First-principles data

[PET-OMAD-S+D3(BJ) (machine-learned potential)] bulk Janus 3R-MoSSe: heat of formation = -0.89 eV per atom
[PBE] LiGaS2 [R3m], Br substituting for S (next to 3 Ga and 1 Li), 25% Br (remark: doubtful: the moment doesn't fit the electron count, so bands are partly filled on this k-mesh): total magnetic moment per cell = 0.673 Bohr magnetons, max. atomic spin moment ms = 0.214 Bohr magnetons
[PBE] (010)-oriented GeHfO4 surface [P2_1/m], 7.8 Å film: E_vac − E_CBM = 3.06 eV
[PBEsol] ZrNi4As2 [P4_2/mnm]: heat of formation = -0.62 eV per atom
[LDA] HfZr2TiSi8 [Cm]: electronic DOS in a window of about ±0.4 eV centered on the Fermi energy = 0.266 states/eV per atom
[HSE06@PBE] InAl2P3 [I-4m2], (100) surface, 5.9 Å film: calculated minimum direct band gap = 1.359 eV
[PBE] L12 MnNi3 [Pm-3m], (111) surface, 4.0 Å film: electronic DOS in a window of about ±0.2 eV centered on the Fermi energy = 1.137 states/eV per atom, electron spin polarization in an energy window around EF = -52.67 %, max. atomic spin moment ms = 3.593 Bohr magnetons
[PW91] Pb8SeS3Te4 [R-3m]: harmonic average of the effective mass of holes over crystal directions = 0.109 m_e
[HSE06] (11-20)-oriented CdZnTe2 surface [P3m1], 8.8 Å film: ionization potential (IP) = 5.87 eV
[PBE] Hf2N2IBr, Se on the Br site in a sheet, 1 in 4 (remark: doubtful): work function Φ = 6.20 eV
[PBEsol] (10-10)-oriented Ge3Si surface [P6_3mc], 3.4 Å film, hydrogen-capped: E_vac − E_CBM = 3.24 eV
[PET-OMat-S (machine-learned potential)] TiNbSi2 [Immm], Zr on the Nb site, 1 in 8: energy of substitution = -0.18 eV
[PET-MAD-S 1.6 (machine-learned potential)] Mg2YLu3 [C2]: maximum zone-centre vibrational frequency of the computational cell = 208.6 cm⁻¹, formation energy referenced to the R32 phases of MgY2 and MgLu2 = 9.647 meV atom⁻¹
[r²SCAN+rVV10] chromium silicon telluride [R-3], I on the Te site, 1 in 18 (remark: doubtful: it includes the strain energy of another functional's geometry): energy of substitution = 0.39 eV
[PET-MAD-S 1.6 (machine-learned potential)] wurtzite magnesium selenide: heat of formation = -1.47 eV per atom [lab value: MgSe (Fm-3m): formation enthalpy -293 kJ/mol, or -1.52 eV/atom (powder, tabulated experimental enthalpy)]
[PBE] Zr2VCoH6 [Amm2], (010) surface, 3.6 Å film: slab thickness d between the centres of the outermost atoms = 2.404 Å, shortest interatomic distance = 1.612 Å
[LDA] In9Al2GaN12 [P31m]: formation energy referenced to the P3m1 phases of In3AlN4 and In3GaN4 = -0.920 meV atom⁻¹
[PBE] (010)-oriented aluminum niobate surface [Pnc2], 11.5 Å film: E_vac − E_CBM = 4.20 eV
[PBEsol] Li12WMoN8 [P-4m2], neutral Li vacancy (site 1 of 4), 44-atom cell: calculated maximum gap around the Fermi energy = 2.786 eV, calculated E_LUMO − E_HOMO = 0.000 eV
[PBE] Mg2PBr [R3m], (11-20) surface, 8.5 Å film: surface energy σ = 0.31 J/m2
[r²SCAN] SnSi4C5 [R3m]: calculated maximum gap around the Fermi energy = 1.159 eV, calculated E_LUMO − E_HOMO = 1.159 eV
[PBEsol] BaPbO3 [Imma], neutral O vacancy (5-fold site), 30-atom cell (remark: doubtful): total magnetic moment per cell = 0.243 Bohr magnetons, max. atomic spin moment ms = 0.016 Bohr magnetons
[PBEsol] CsAg3S2 [C2/m], Cl on the S site (site 1 of 2), 8.33% Cl: a-axis length = 15.76 Å, b-axis length = 4.228 Å, c-axis lattice parameter = 9.042 Å, mean distance between the dopant and its 4 nearest neighbours = 2.906 Å, change in average atomic volume = 0.594 %
[PBEsol] Cu2TlTe2 [I4/mmm], neutral Cu vacancy, 25-atom cell: electronic DOS in a window of about ±0.4 eV centered on the Fermi energy = 0.389 states/eV per atom
[r²SCAN] Li2MgPb [Fm-3m], neutral Pb-site vacancy, 32-atom cell, from the pure elements (remark: doubtful): E_form = 2.04 eV
[r²SCAN] Al2In2GaAs2Sb3 [Pm]: average distance from In to its 4 nearest neighbors = 2.726 Å, average distance from Al to its 4 nearest neighbors = 2.590 Å
[PBEsol+D3(BJ)] Na2Li4CdCl8 [I4/mmm]: Debye characteristic temperature from elastic data = 330.9 K
[r²SCAN] Cd2SSe [P6_3mc]: atomic volume = 27.1 Å^3/atom
[PBE] Hf3ZrO8 [Pmm2], neutral Hf-site vacancy (site 1 of 2), 24-atom cell, from the pure elements: E_form = 16.37 eV
[HSE06] CdHgTe2 [P3m1], (11-20) surface, 6.9 Å film: calculated minimum direct band gap = 2.093 eV
[r²SCAN] (10-10)-oriented LiSbTe2 surface [P-3m1], 11.1 Å film (remark: doubtful: it includes the strain energy of another functional's geometry): surface energy σ = 0.31 J/m2
[r²SCAN] zirconium titanate [Pmc2_1], neutral O-site vacancy (next to 1 Ti and 2 Zr), 24-atom cell, from the pure elements (remark: doubtful: it includes the strain energy of another functional's geometry): E_form = 5.97 eV